Calculated properties

Formula & Symmetry & System & Method & Remark & Result & experiment \\
\hline
trigonal LaAgSeSO8 & P3m1 & +2.4% (0001) biaxial strain, out-of-plane dimension fixed & PET-MAD-S 1.6 (machine-learned potential) & - & energy relative to the unstrained cell 7.403 meV/atom; mean in-plane stress, positive in tension 2.918 GPa & - \\
tetragonal La2Pt4InSn3 & P-4m2 & - & GGA-PBEsol & - & volume 22.2 Å³ per atom & - \\
cubic Cr3Sn & Pm-3n & - & HSE & without LO-TO splitting & highest zone-center phonon 309 cm⁻¹ & - \\
tetragonal Ti2Ir3CuSi4 & P-4m2 & - & LAK & - & density of states within about 0.2 eV of the Fermi level 0.609 states/eV per atom & - \\
orthorhombic Ni3Se2 & Cmcm & - & r²SCAN & - & volume 13.8 Å³ per atom & Ni3Se2 (R32): volume 15.22 Å³/atom (diffraction) \\
trigonal Sn3Si3C4Ge2 & P3m1 & at 4 GPa & r²SCAN+rVV10 & - & density of states within about 0.4 eV of the Fermi level 0.125 states/eV per atom & - \\
Ce3Te4 & I-43d & - & LDA & - & formation energy -1.34 eV per atom & formation enthalpy -1140 kJ/mol (calorimetry) \\
trigonal Nb6C5P & P-31m & - & SevenNet-0 (machine-learned potential) & - & volume 12.3 Å³ per atom & - \\